Calculated properties

r2SCAN meta-GGA predicts that monoclinic Zn4TaPN6 (Cm, #8) (cell parameters taken from Zn4AsPN6) has a minimum optical phonon frequency ω_min at the Γ point (imaginary modes negative) of 110.6 cm⁻¹.
PET-OMAD-S+D3(BJ) (machine-learned potential) gives monoclinic CsRbLi2SnSe4 (P2, #3) a minimum optical phonon frequency ω_min at the Γ point (imaginary modes negative) of 45.37 cm⁻¹.
DFT (PBEsol) predicts that tetragonal CsPb2F5 (I4/mmm, #139) (+0.8% uniaxial strain parallel to [100]) has a minimum optical phonon frequency ω_min at the Γ point (imaginary modes negative) of 45.55 cm⁻¹, an ε_∞ (isotropic average) of 3.335 and a n_∞ (orientational average) of 1.826.
SOGGA11 predicts that hexagonal CsIrSe2 (P63/mmc, #194) has a minimum optical phonon frequency ω_min at the Γ point (imaginary modes negative) of 24.58 cm⁻¹.
PET-OMAD-S (machine-learned potential) gives rhombohedral Ti3N4 (R-3m, #166) (cell parameters taken from Zr3N4) a minimum optical phonon frequency ω_min at the Γ point (imaginary modes negative) of -311.2 cm⁻¹.
DFT (PBEsol) predicts that tetragonal EuCuSF (P4/nmm, #129) has a minimum optical phonon frequency ω_min at the Γ point (imaginary modes negative) of 73.65 cm⁻¹.
r2SCAN meta-GGA gives tetragonal MgAg2SnTe4 (I-4, #82) (-1.2% uniaxial strain parallel to [100]) a minimum optical phonon frequency ω_min at the Γ point (imaginary modes negative) of 27.79 cm⁻¹.
PET-MAD-S 1.6 (machine-learned potential) gives orthorhombic TiCuGaAl (Pmmm, #47) (cell parameters taken from HfCuGaAl) a minimum optical phonon frequency ω_min at the Γ point (imaginary modes negative) of 100.3 cm⁻¹.
r2SCAN meta-GGA predicts that hexagonal CsAgS (P63/mmc, #194) has a minimum optical phonon frequency ω_min at the Γ point (imaginary modes negative) of 46.89 cm⁻¹.
DFT (PBEsol) predicts that cubic TiMn2Ga (Fm-3m, #225) (cell parameters taken from WMn2Ga) has a minimum optical phonon frequency ω_min at the Γ point (imaginary modes negative) of 220.1 cm⁻¹.
DFT (PBEsol) predicts that tetragonal AlNbO4 (I-4m2, #119) (biaxially strained by -1% in the (001) plane) has a minimum optical phonon frequency ω_min at the Γ point (imaginary modes negative) of 176.5 cm⁻¹, an isotropic average of the lattice thermal conductivity tensor at room temperature of 13.42 W/mK, a κ_L perpendicular to c at room temperature of 15.76 W/mK, a lattice thermal conductivity κ_L along c at room temperature of 8.733 W/mK and an orientation-averaged phonon thermal conductivity at room temperature for isotopically pure material of 13.43 W/mK. Measurements on unstrained AlNbO4 (C2/m) find a thermal conductivity of 2 W/(m K) (polycrystal, 90.6% dense, 298 K, laser flash with DSC heat capacity).
PET-OMAD-S+D3(BJ) (machine-learned potential) gives rhombohedral Zr3SeS5 (R3, #146) (biaxially strained by +0.5% in the (0001) plane) a minimum optical phonon frequency ω_min at the Γ point (imaginary modes negative) of 78.47 cm⁻¹.